crystal & space group & case & experiment & method & remark & result \\
\hline
CaAg & Cmcm & - & volume 27.22 Å³/atom (diffraction) & HSE06 hybrid DFT & - & V/N 28.0 Å3/atom \\
scandium aluminum oxide (Sc2AlO) & P63/mmc & - & - & DFT (PBEsol) & - & formation energy per atom -1.74 eV/atom \\
AgAlC4N4 & P-43m & - & - & DFT (PBEsol) & - & V/N 23.0 Å3/atom \\
CdGeSeTe & P3m1 & - & - & r2SCAN+D3(BJ) & - & formation energy per atom -0.17 eV/atom \\
KTe & Pbam & -0.8% biaxial strain in the (001) plane & - & r2SCAN meta-GGA & doubtful & orientationally averaged electronic relative permittivity ε_r,∞ 6.281; long-wavelength index of refraction (isotropic average) 2.506 \\
Mg3La3Cu2AuZn3 & Imm2 & - & - & PET-OMat-S (machine-learned potential) & - & bulk modulus B 58 GPa \\
AgLi2LaP2 & P-3m1 & -1.5% uniaxial strain along [0001] & - & DFT-LDA & - & V/N 16.8 Å3/atom \\
InGa4As4P & Imm2 & - & - & r2SCAN meta-GGA & - & theoretical smallest direct gap 0.852 eV \\
Al2BAs3 & I-4m2 & biaxial ε_∥ = -1.5%, (001) plane & - & r2SCAN meta-GGA & - & V/N 19.3 Å3/atom \\
La-Cu-Zn-Al compound LaCuZnAl2 & I-4m2 & - & - & r2SCAN meta-GGA & - & ρλ figure of merit for c-axis transport 11.56 10⁻¹⁶ Ω m² \\
In2Te5 & C2/m & +1.5% uniaxial strain along [010] & - & HSE06+D3(BJ) & - & theoretical energy gap 0.89 eV \\
MoNi2Ga & P4/mmm & - & - & WC & - & theoretical energy gap 0.00 eV \\
V-Ir compound VIr3 & Pm-3m & - & - & HSE06 hybrid DFT & - & DOS within ~0.2 eV of E_F 0.349 states/eV per atom; average Fermi velocity 6.433 10⁵ m/s \\
Ba2SCl2 & P-3m1 & - & - & optB88-vdW & - & effective mass of electrons 0.65 m_0 \\
Sr-Sc-Zn compound SrScZn4 & Pmmm & keeping the CaScZn4 lattice & - & r2SCAN meta-GGA & without LO-TO splitting & highest Γ-point phonon frequency 244 cm-1 \\
Ti2FeIr2PdAl2 & P-4m2 & -2% biaxial strain in the (001) plane & - & r2SCAN meta-GGA & - & a-axis lattice constant 4.131 angstrom; cell length c 6.485 angstrom; mass per unit volume 10.45 g/cm^3; mean nearest-neighbour distance 2.597 angstrom; distance from titanium to the closest atom in its first coordination shell 2.568 angstrom; first-shell Ti bond distance (max.) 3.373 angstrom \\
KNO3 & Pmmn & - & - & DFT-LDA & - & theoretical smallest direct gap 3.200 eV \\
RuGa2 & Fddd & -2% biaxial strain in the (100) plane & - & DFT (PBEsol) & - & E_strained − E_unstrained 13.85 meV atom⁻¹; average of the two in-plane principal stresses (tension taken as positive) -8.273 GPa \\
BeAg2GeSe4 & I-4 & - & - & DFT (PBEsol) & - & formation energy per atom -0.32 eV/atom \\
Ti-V-Nb compound TiVNb6 & P4/mmm & - & - & PET-MAD-S 1.6 (machine-learned potential) & - & V/N 17.5 Å3/atom \\
SrSnSeO6 & P312 & - & - & r2SCAN meta-GGA & doubtful & hole eff. mass (directional harmonic avg.) 4.740 m_0 \\
ZnGeN2 & P63/mmc & - & ZnGeN2 (Pna21): volume 11.40 Å³/atom (diffraction) & DFT (PBEsol) & - & V/N 13.0 Å3/atom \\
scandium copper silver selenide (Sc2CuAgSe4) & Cm & under 1.5 GPa & - & DFT-LDA & - & V/N 20.1 Å3/atom \\
AgYSSe & R3m & - & - & DFT-LDA & - & hole eff. mass (directional harmonic avg.) 0.286 m_0 \\
Ge & Cmcm & - & Ge (phase not stated): bulk modulus 75.4 GPa (273 K, cubic, from single-crystal elastic constants) & r2SCAN meta-GGA & - & bulk modulus B 60 GPa \\
Sn6SiO8 & F-43m & - & - & DFT (PBEsol) & - & orientationally averaged electronic relative permittivity ε_r,∞ 5.716; long-wavelength index of refraction (isotropic average) 2.391; extraordinary minus ordinary refractive index 0.000 \\
La-In compound LaIn2 & Fd-3m & - & - & OFR2 & - & formation energy per atom -0.59 eV/atom \\
Lu2BiSbO6 & R3 & - & - & DFT (PBEsol) & - & minimum optical phonon frequency ω_min at the Γ point (imaginary modes negative) 72.97 cm-1; orientationally averaged electronic relative permittivity ε_r,∞ 5.095; long-wavelength index of refraction (isotropic average) 2.257; extraordinary minus ordinary refractive index -0.054 \\
Mo-W compound MoW3 & Immm & - & - & HSEsol & - & DOS within ~0.2 eV of E_F 0.348 states/eV per atom; average Fermi velocity 8.741 10⁵ m/s \\
AlPTe3Se & P1 & - & - & r2SCAN+rVV10 & - & hole eff. mass (directional harmonic avg.) 0.550 m_0 \\
barium platinum boride (BaPt3B2) & P6/mmm & - & - & HSE06 hybrid DFT & - & theoretical energy gap 0.00 eV \\
copper aluminum selenide (CuAlSe2) & P42/m & biaxial ε_∥ = +1.5%, (001) plane & unstrained CuAlSe2 (chalcopyrite, I-42d): band gap 2.67 eV (298 K) & r2SCANh & - & theoretical energy gap 3.55 eV \\